DFT results

AgPbF6 in P-1, on the lattice of AgSnF6 by DFT (r2SCAN) (remark: without LO-TO splitting) -> maximum zone-center phonon frequency (no LO-TO splitting) 529 cm-1
Mn-Co compound MnCo in Pm3̄m, no. 221 by DFT (r2SCAN) (remark: without LO-TO splitting) -> maximum zone-center phonon frequency (no LO-TO splitting) 279 cm-1
TiZrCN in R3m, no. 160 by DFT-PBEsol -> e-ph resistivity at 300 K (I ∥ ab) 14.67 uOhm cm, phonon contribution to the c-axis resistivity at 300 K 13.01 uOhm cm, total EPC strength λ 0.474, conduction-electron mean free path at 300 K 7.264 nm
BePbSb2 in I-42d, +2% biaxial strain in the (100) plane, other dimensions held by DFT (r2SCAN) (remark: without LO-TO splitting) -> maximum zone-center phonon frequency (no LO-TO splitting) 436 cm-1
Heusler FeCo₂Ga, (001) plane strained biaxially by +1.6% by HSE03 -> theoretical bandgap energy 0.00 eV [lab value: unstrained FeCo2Ga (Fm-3m): band gap = 0 eV (metallic, no gap)]
CaCu₂SiTe₄ in I4̄2m, no. 121 by DFT (r2SCAN) -> softest optical mode frequency at q = 0 (negative if unstable) 28.44 cm-1
Li-Rh-Ni-In compound LiRhNiIn in F4̄3m, no. 216 by MACE-MPA-0 (machine-learned potential) -> formation energy -0.25 eV atom⁻¹
hafnium platinum boride (HfPt₂B₂) in I4/mmm, no. 139 by DFT-PBEsol -> atomic volume 12.4 Å³/atom
wolframite-type scandium tantalate by DFT (r2SCAN) -> atomic volume 11.6 Å³/atom
GdGaO3 in R-3c, on the lattice of GdAlO3 by DFT-PBEsol -> softest optical mode frequency at q = 0 (negative if unstable) -68.64 cm-1
ruthenium germanide (Ru₅Ge) in P3̄m1, no. 164 by DFT (r2SCAN) -> softest optical mode frequency at q = 0 (negative if unstable) -113.4 cm-1
tin silicide (SnSi₁₃) in R3m, no. 160 by DFT (LDA) (remark: doubtful: it includes the strain energy of another functional's geometry) -> formation energy 0.05 eV atom⁻¹
Mg-Hg-Rh-Ni compound MgHg₃RhNi in C2/m, no. 12, 8 GPa by hybrid DFT (HSE06) (remark: without LO-TO splitting) -> maximum zone-center phonon frequency (no LO-TO splitting) 346 cm-1
scandium bismuth selenide (Sc₃Bi₂Se) in Immm, no. 71 by HSEsol -> Debye temperature from elastic wave velocities 283.8 K
rock-salt ZrN in Fm-3m, -1.5% biaxial strain in the (111) plane by r2SCAN+D3(BJ) -> ρλ figure of merit for basal-plane transport 6.864 10⁻¹⁶ Ω m², product of resistivity and electron mean free path along the c direction 6.743 10⁻¹⁶ Ω m², strain energy per atom 7.580 meV/atom, mean in-plane normal stress in the tension-positive convention -6.978 GPa
Au-In-Sn compound AuInSn in P6₃mc, no. 186 by DFT-PBEsol -> electronic density of states near the Fermi level (within about 0.2 eV) 0.439 states/eV per atom, directionally averaged bare plasma frequency 7.013 eV, unscreened plasma energy in the basal plane 7.369 eV, Drude plasma frequency for light polarized along c 6.242 eV, bulk resistivity × MFP, directional mean 10.38 10⁻¹⁶ Ω m², ρλ figure of merit for basal-plane transport 9.623 10⁻¹⁶ Ω m²
Mg-Ti-Ir-Al compound MgTiIrAl in F4̄3m, no. 216, (001) plane strained biaxially by +1.6% by DFT-PBEsol -> atomic volume 15.0 Å³/atom
LaYSbSe in P2/m, no. 10 by DFT-PBEsol -> v_L (polycrystal) 4.340 km/s, S-wave velocity of the polycrystalline material 2.434 km/s, Debye temperature from elastic wave velocities 264.8 K
CdI2-type hafnium disulphide, 2 GPa by evGW0@PBEsol -> theoretical bandgap energy 1.93 eV [lab value: HfS2 (P-3m1) at ambient pressure: band gap = 2.0 eV (indirect)]
indium gallium phosphide (InGa₂P₃) in Cmc2₁, no. 36, (100) plane strained biaxially by -2.4% by DFT (r2SCAN) (remark: without LO-TO splitting) -> maximum zone-center phonon frequency (no LO-TO splitting) 405 cm-1
Li₃YSc₂S₃Te₃ in P31m, no. 157, +1.6% (101̄0) biaxial strain, out-of-plane dimension fixed by DFT-PBEsol (remark: without LO-TO splitting) -> maximum zone-center phonon frequency (no LO-TO splitting) 355 cm-1
rubidium potassium hydride (Rb₄KH₅) in R3̄m, no. 166 by BEEF-vdW -> second-order elastic constant C33 22.65 GPa, second-order elastic constant C44 9.44 GPa, Poisson's ratio (Voigt–Reuss–Hill average) 0.193, v_L (polycrystal) 3.176 km/s, S-wave velocity of the polycrystalline material 1.958 km/s, Debye temperature from elastic wave velocities 212.7 K
CaGaP in P4/nmm by DFT (r2SCAN) -> softest optical mode frequency at q = 0 (negative if unstable) -46.39 cm-1
Sc-Pt-Al compound Sc₆PtAl₂ in P6̄2m, no. 189 by DFT-PBEsol -> electronic density of states near the Fermi level (within about 0.2 eV) 1.462 states/eV per atom, shear modulus (VRH average) 38.08 GPa, VRH-averaged elastic modulus E 97.81 GPa, second-order elastic constant C11 131.4 GPa, second-order elastic constant C12 51.11 GPa, second-order elastic constant C13 56.78 GPa
SiPtO₄ in Cmmm, no. 65 by hybrid DFT (HSE06) -> theoretical bandgap energy 1.77 eV
ZrTaSeTe3 in P3m1, -0.5% biaxial strain in the (0001) plane by r2SCAN+D3(BJ) -> electronic density of states near the Fermi level (within about 0.2 eV) 0.480 states/eV per atom, strain energy per atom 0.470 meV/atom, mean in-plane normal stress in the tension-positive convention -0.585 GPa
Lu4SiGe3O14 in R-3m by r2SCAN+D3(BJ) -> static dielectric constant κ 18.1
zirconium platinum palladium silicide (Zr₂PtPdSi₂) in Pmn2₁, no. 31 by DFT-PBEsol (remark: without LO-TO splitting) -> maximum zone-center phonon frequency (no LO-TO splitting) 374 cm-1
Si₁₃C in I4̄m2, no. 119 by DFT (LDA) -> electronic density of states near the Fermi level (within about 0.4 eV) 0.058 states/eV per atom
nickel cobalt oxide (NiCoO₂) in R3̄m, no. 166, +3.6% (0001) biaxial strain, out-of-plane dimension fixed by MACE-MPA-0 (machine-learned potential) -> strain energy per atom 15.97 meV/atom, mean in-plane normal stress in the tension-positive convention 4.705 GPa
Zn₄SeSPo₂ in I4̄, no. 82, uniaxially strained by +3% along [110] by hybrid DFT (HSE06) -> theoretical minimum direct energy gap 1.143 eV
Sc-Ir-Pd compound Sc₄IrPd₃ in P4/mmm, no. 123 by DFT (r2SCAN) -> atomic volume 17.5 Å³/atom